At the DFT-PBE level, zinc-blende boron nitride (uniaxially strained by -3% along [110]) shows a strain energy of 16.26 meV/atom and a uniaxial normal stress (compression negative) of -29.13 GPa.
According to DFT-HSE06, 8H-carborundum (P63mc configuration 2 prior to optimization) has a theoretical minimum direct energy gap of 3.895 eV. As measured, SiC (cubic, F-43m) has a smallest direct gap of 6.0 eV (300 K).
At the DFT-PBEsol level, face-centered cubic platinum shows a bulk modulus B of 291 GPa. When Pt (Fm-3m) is measured, the bulk modulus is 277 GPa (equation of state from compression to 100 GPa).
At the PBE+D3(BJ) level, cubic aluminium antimonide (uniaxially strained by +2.25% along [111]) shows a directionally averaged hole effective mass (harmonic mean) of 0.178 m0. Measurements on unstrained AlSb (F-43m) find a hole mass of 0.4 m_e.